DFT results

MVS run on POI3 in Pmn21 (remark: doubtful) finished: effective mass of electrons = 3.22 m_e
LDA run on BiSbOS2 in P4/nmm finished: E_f = -0.85 eV atom⁻¹
r²SCAN run on NiMn2TiO6 in R3 (remark: doubtful) finished: effective mass of electrons = 5.73 m_e
B3PW91 run on La2AgAs2O in C2/m, [001] axis strained uniaxially by +1.6% finished: calculated smallest valence-to-conduction band gap at the same k-point = 0.860 eV
PBEsol run on V3Te4 in C2/m, +1.5% shear strain between [100] and [010] finished: mean nearest-neighbour (NN) spacing = 2.639 angstrom, shortest bond length from Te to its first coordination sphere = 2.597 angstrom, distance from Te to its farthest first-shell neighbor = 2.872 angstrom
PBEsol run on LaAgGe2Al in I-4m2 finished: lowest Γ-point phonon frequency excluding acoustic modes (imaginary reported as negative) = 49.39 cm^-1
rev-vdW-DF2 run on ZnAs2Te in R3m finished: average volume per atom = 25.4 Å³ per atom
SevenNet-0 (machine-learned potential) run on K3TaSeTe3 in Cm, ordered, space group Cm, 50% unlike pairs finished: relative energy E_rel (reference: R3m ordering) = -0.066 meV per atom
r²SCAN run on Sr2AuZn in P21/m finished: average volume per atom = 30.4 Å³ per atom
r²SCAN run on MoNi3 in Pm-3n finished: bulk modulus B = 249 GPa
PBEsol run on Ir3Co4 in R3m finished: E_f = 0.08 eV atom⁻¹
LDA run on SrMg2Ag4 in I4/mmm (remark: doubtful: it includes the strain energy of another functional's geometry) finished: E_f = -0.24 eV atom⁻¹
PBEsol run on Ba6SnO8 in Fm-3m, +3% biaxial strain in the (001) plane finished: average volume per atom = 21.5 Å³ per atom
HSE06+BSE run on NaAlSe2 in I-42d, [110] axis strained uniaxially by +0.8% finished: n_BSE(589 nm) = 2.447
r²SCAN+rVV10 run on NiAs-type IrSn finished: density of states N(E) averaged over approximately E_F ± 0.2 eV = 0.365 states/eV per atom, average Fermi velocity = 8.361 10⁵ m/s
r²SCAN+rVV10 run on CI3F in Pnma, at 3 GPa (remark: doubtful) finished: effective mass of electrons = 1.33 m_e
vdW-DF run on C3Te2 in Cmce, at 2 gigapascals finished: density of states N(E) averaged over approximately E_F ± 0.4 eV = 0.229 states/eV per atom
r²SCAN run on LaZn2GaAl in Imm2 finished: density of states N(E) averaged over approximately E_F ± 0.2 eV = 0.281 states/eV per atom
PET-OMat-S+D3(BJ) (machine-learned potential) run on CuAsSeTe in R-3m finished: bulk modulus B = 50 GPa
r²SCAN run on ZnIrBr6 in R-3 finished: density of states N(E) averaged over approximately E_F ± 0.2 eV = 0.666 states/eV per atom
HSE12s run on L12 Pt3Sn in Pm-3m, [111] axis strained uniaxially by -1% finished: average volume per atom = 16.0 Å³ per atom [experiment: unstrained Pt3Sn (Pm-3m): volume = 16.00 Å³/atom (diffraction)]
HSE06+D3 run on 2H-stannic sulfide, sheared by +2.4% between the [1-100] and [11-20] axes finished: calculated smallest valence-to-conduction band gap at the same k-point = 2.806 eV, m_h* (harmonic average over directions) = 0.551 m_e, ΔE vs. the undeformed cell = 2.074 meV per atom, shear component of the stress tensor = 1.172 GPa [experiment: unstrained SnS2 (CdI2 type (C6), P-3m1): smallest direct gap = 2.88 eV (direct transition, optical absorption)]
r²SCAN run on Ir2Bi5O12 in C2/m, sheared by +0.75% between the [001] and [010] axes finished: density of states N(E) averaged over approximately E_F ± 0.4 eV = 0.296 states/eV per atom, ΔE vs. the undeformed cell = 0.108 meV per atom, shear component of the stress tensor = 0.326 GPa
r²SCAN run on CrRu4 in I4/m finished: density of states N(E) averaged over approximately E_F ± 0.2 eV = 1.147 states/eV per atom
rVV10+SOC run on NpO2F2 (neptunyl difluoride) in R-3m, [11-20] axis strained uniaxially by +3% finished: largest local spin magnetic moment μ_spin = 0.848 μB, maximum on-site orbital magnetic moment (absolute value) = 0.609 μB
MACE-MPA-0 (machine-learned potential) run on SrPr2Sc2O7 in I4/mmm finished: E_f = -3.44 eV atom⁻¹
PBEsol run on K2AuCuSe2 in C2/m finished: theoretical density = 4.527 g/cm3, mean nearest-neighbour (NN) spacing = 2.630 angstrom, a-axis length = 14.72 angstrom, c = 5.160 angstrom, conventional unit cell angle β = 90.69 deg, average K-site bond length (9 nearest neighbors) = 3.468 angstrom
r²SCAN run on ordered SrNiSn0.5Si1.5 in Cm finished: shortest bond length from Sr to its first coordination sphere = 3.134 angstrom, distance from Sr to its farthest first-shell neighbor = 3.642 angstrom
r²SCAN run on Na2BeGeAs2 in P3m1 finished: E_f = -0.44 eV atom⁻¹
r²SCAN run on Hf3IrPdIn3 in P-6 finished: E_f = -0.63 eV atom⁻¹
HSE06 run on Fe3CoSi4 in R3, +3.6% biaxial strain in the (0001) plane, other dimensions held finished: net spin moment = 0.63 Bohr magnetons per atom
PBEsol run on Sn3ZnN2 in P63/mmc finished: E_f = 0.32 eV atom⁻¹